DFT results

Formula	Symmetry	Case	experiment	Theory	Remark	Result
Mn3Ga intermetallic	P2_1/m	-	Mn3Ga (I4/mmm): ordered moment 3 μB (powder, for Mn, neutron diffraction)	r2SCAN	doubtful: the cell isn't fully relaxed	density of states within about 0.4 eV of the Fermi level 0.750 states/eV per atom; spin polarisation near the Fermi level 2.29 %; largest spin moment on one atom 3.726 μB
Ta3Co6AsP5	C2/m	close pair	-	r2SCAN	-	density of states within about 0.4 eV of the Fermi level 0.556 states/eV per atom; interaction energy of the pair (negative for attraction) -0.028 eV
HfTaS2Se2	Cm	-	-	r²SCAN+D3(BJ)	-	density of states within about 0.4 eV of the Fermi level 0.325 states/eV per atom
WB (tungsten boride)	C2/c	W-site Pb, 1 in 14	-	r²SCAN+rVV10+SOC	-	density of states within about 0.4 eV of the Fermi level 0.383 states/eV per atom
Cu5Al4 intermetallic	I4/mmm	Cu-site Ni (next to 4 Al and 8 Cu), 1 in 15	-	PBEsol	-	density of states within about 0.4 eV of the Fermi level 0.286 states/eV per atom
Y5Ge3 (yttrium germanide)	P6_3/mcm	Y-site Ca (8-fold site), 1 in 20	-	optB88-vdW	-	density of states within about 0.4 eV of the Fermi level 0.592 states/eV per atom
K2TiSnO6	P4mm	In substituting for Sn, 1 in 4	-	HSE06	-	density of states within about 0.4 eV of the Fermi level 0.144 states/eV per atom; spin polarisation near the Fermi level -89.23 %; net spin moment of the cell 9 μB; largest spin moment on one atom 0.680 μB
Ag3BiTe4	C2/m	neutral Bi-on-Ag antisite (site 2 of 2), 24-atom cell	-	HSE06	-	density of states within about 0.4 eV of the Fermi level 0.328 states/eV per atom
Ta3B2 (tantalum boride)	P4/mbm	Ta-site Ir (6-fold site), 1 in 18	-	r2SCAN	-	density of states within about 0.4 eV of the Fermi level 0.266 states/eV per atom
Y2C2Se	P-1	C-site O (site 2 of 2), 1 in 12	-	OFR2	-	density of states within about 0.4 eV of the Fermi level 0.284 states/eV per atom
CaCu3O4 (calcium copper oxide)	Pm-3n	-	-	optPBE-vdW	-	density of states within about 0.4 eV of the Fermi level 0.404 states/eV per atom
Sc5Ir3 intermetallic	P6_3/mcm	neutral Sc vacancy (8-fold site), 32-atom cell	-	TM	-	density of states within about 0.4 eV of the Fermi level 0.727 states/eV per atom
D03 Fe3Ga	Fm-3m	Hg substituting for Ga, 25% Hg	-	r2SCAN	doubtful: the average over energy may be far from the value at the Fermi level itself, and can even change the other way	density of states within about 0.4 eV of the Fermi level 0.721 states/eV per atom; spin polarisation near the Fermi level -58.73 %
Hf8C4N3	C2/m	-	-	r²SCAN+SOC	-	density of states within about 0.4 eV of the Fermi level 0.229 states/eV per atom
MgRhPdGa intermetallic	F-43m	-	-	mBEEF	-	density of states within about 0.4 eV of the Fermi level 0.377 states/eV per atom
MgLaAgSi2 (magnesium lanthanum silver silicide)	I-4m2	neutral Ag on the La site, 25-atom cell	-	HSEsol	-	density of states within about 0.4 eV of the Fermi level 0.251 states/eV per atom
Hf2PSe	R3m	As substituting for P, 14.3% As	-	r2SCAN	-	density of states within about 0.4 eV of the Fermi level 0.551 states/eV per atom
ScIr6Si4	P-6m2	neutral Ir vacancy (4-fold site), 33-atom cell	-	OFR2	-	density of states within about 0.4 eV of the Fermi level 0.344 states/eV per atom
L12 NbRu3	Pm-3m	Pb substituting for Nb, 1 in 8	-	LDA	-	density of states within about 0.4 eV of the Fermi level 1.156 states/eV per atom
Hf3S2SeTe3	Cm	neutral Te vacancy (site 3 of 3), 27-atom cell	-	LDA	-	density of states within about 0.4 eV of the Fermi level 0.377 states/eV per atom
W	Pm-3n	Pd substituting for W (12-fold site), 1 in 32	-	r2SCAN	-	density of states within about 0.4 eV of the Fermi level 0.444 states/eV per atom
Cu3Au-type Ni3Sn	-	Ni-site Ir, 16.7% Ir	-	HSE06	-	density of states within about 0.4 eV of the Fermi level 0.557 states/eV per atom
ordered Si3.5Ge1.5C2	P1	-	-	r2SCAN	-	density of states within about 0.4 eV of the Fermi level 0.131 states/eV per atom
RuNiCu9Al intermetallic	P3m1	neutral Cu vacancy (next to 8 Cu), 36-atom cell	-	optB88-vdW	-	density of states within about 0.4 eV of the Fermi level 0.640 states/eV per atom